DFT results

crystal; space group; system; theory; remark; result; experimental value
Ga5AlAs6; Pm; -; GGA-PBEsol; -; ΔHf -0.33 eV atom⁻¹; -
tetragonal Au₂HgGeS₄; I4̄2m, tetragonal; -; MACE-MPA-0 (machine-learned potential); -; V/N 23.4 Å³/atom; -
monoclinic HfZrSi₂O₈; P2, monoclinic; -; r²SCAN; doubtful; hole effective mass (harmonic mean over directions) 2.474 mₑ; -
Pb3GeSSe2Te; -; sheet, +1.5% uniaxial strain along a shortest lattice vector, other dimensions held; GGA-PBE; -; "hole effective mass (harmonic mean over directions) 0.296 mₑ; elastic strain energy 1.309 meV per atom; uniaxial stress (tension positive) 0.639 N/m"; -
tetragonal BaMnSb₂; I4/mmm, tetragonal; -0.75% uniaxial strain along [110]; GGA-PBEsol; -; "maximum local spin moment 3.608 Bohr magnetons; elastic strain energy 0.401 meV per atom; uniaxial tensile stress (negative in compression) -0.542 GPa"; BaMnSb2 (I4/mmm): ordered moment 3.95 μB (for Mn, at 4 K, by neutron diffraction, on a single crystal)
tetragonal Na₂TaVO₆; P4/mmm, tetragonal; -; PBE+U; -; ΔHf -2.63 eV atom⁻¹; -
CaMg4Y; F-43m; -; r²SCAN; -; V/N 27.0 Å³/atom; -
trigonal Pt₂ZnSe₃; P3̄m1, trigonal; -; LDA; -; V/N 18.7 Å³/atom; -